Simulation summary

Formula; Symmetry; Case; Functional; Remark; Result; experiment
titanium mononitride; R3m, no. 160; -; DFT (PBEsol); -; V/N 9.4 Å3/atom; TiN (Fm-3m): volume 9.49 Å³/atom (diffraction)
Na3TeF; Pm-3m; -; r2SCAN meta-GGA; -; V/N 20.3 Å3/atom; -
LaAg5F8; I-4m2; -; DFT (PBEsol); -; frequency of the lowest Γ-point optical mode (negative values denote imaginary frequencies) 22.90 cm⁻¹; -
niobium metal; Fddd, no. 70; +0.75% equibiaxial strain in (010); EAM (force field); without LO-TO splitting; maximum zone-center phonon frequency (no LO-TO splitting) 183 cm⁻¹; -
Al2B2La; P-3m1, no. 164; keeping the LaAl2C2 lattice; r2SCAN+D3(BJ); -; density of states within about 0.2 eV of the Fermi energy 0.380 states/eV per atom; -
AlC2Ti3; P6_3/mmc, no. 194; -; r2SCAN+rVV10; -; E_form -0.93 eV atom⁻¹; -
copper(II) oxide; F-43m, no. 216; -; DFT (PBEsol); -; incompressibility 161 GPa; -
CuInY; I4mm, no. 107; -; HSE06 hybrid DFT; -; theoretical band gap E_g 0.00 eV; -